Simulation summary

compound; symmetry; system; theory; remark; result; observed
hexagonal HfNb2; P-62m, #189; -; HISS; -; calculated bandgap energy 0.00 eV; -
tetragonal AlH5Rb2; P4/mmm, #123; -; r2SCAN; -; static k value 6.9; -
trigonal C4CrHfSi2; P3m1, #156; lattice fixed to that of HfMoSi2C4; WC; -; "electronic DOS in a window of about ±0.2 eV centered on the Fermi energy 0.193 states/eV per atom; spin polarization near the Fermi level -1.29 %; maximum local spin moment 1.548 Bohr magnetons"; -
BeTe; F-43m; -0.75% uniaxial strain along [110]; CAM-B3LYP; -; volume 22.4 Å³ per atom; -
monoclinic ordered Sc0.25In0.25Ga0.5N; Cm, #8; -; HSE06; -; maximum zone-centre phonon frequency ω_max of the modelled cell 676.4 1/cm; -
tetragonal Al2N4SiZn; I-42m, #121; -; PBEsol; -; E_f -1.18 eV/atom; -
rhombohedral ordered In0.2Ga0.8P0.6Sb0.4; R3m, #160; biaxial ε_∥ = +3%, (0001) plane; r²SCAN+D3(BJ)-ATM; -; "E(ε) − E(0) 19.30 meV/atom; mean in-plane stress σ_∥ (positive = tensile) 4.009 GPa"; -
orthorhombic B3N2P; C222, #21; -; PBEsol; doubtful; static k value 8.9; -
TiTa2W3N6; P3m1; -; PET-OMat-S (machine-learned potential); -; "elastic stiffness constant C44 130.8 GPa; Poisson's ratio (Voigt–Reuss–Hill average) 0.278; longitudinal wave speed c_L in a polycrystal 6.322 km s⁻¹; polycrystalline shear wave velocity 3.504 km s⁻¹; Debye characteristic temperature from elastic data 530.8 K"; -
NaBeAs; P63/mmc; -; LDA; -; volume 17.7 Å³ per atom; volume = 18.85 Å³/atom (diffraction)
orthorhombic PbS2; Pnnm, #58; -; r2SCAN; -; "cell length a 5.419 Å; unit-cell parameter b 7.050 Å; lattice constant c 4.420 Å; mass density 5.336 g/cm^3; mean nearest-neighbour distance 2.376 Å"; -
rhombohedral Pd3Sc2Sn2; R3m, #160; -; PET-OMAD-S (machine-learned potential); without LO-TO splitting; highest Γ-point phonon frequency 233 1/cm; -
tetragonal AgCuGeS4Zn; I-4, #82; -; LDA; doubtful: it includes the strain energy of another functional's geometry; E_f -0.48 eV/atom; -
orthorhombic Al5Hf; Cmmm, #65; -; HSE06; -; volume 16.9 Å³ per atom; -
rhombohedral ordered Cd0.25Zn0.75S0.25Te0.75; R3m, #160; -; r2SCAN; -; CBM effective mass 0.13 m_e; -
monoclinic AsIr2SbSe2; P21, #4; ε = -2.25% along [001], all other strain components zero; PBEsol; -; "min. optical phonon freq. at Γ (imag. as negative) 106.2 1/cm; ⟨ε_∞⟩ 17.64; isotropically averaged refractive index n(λ → ∞) 4.200"; -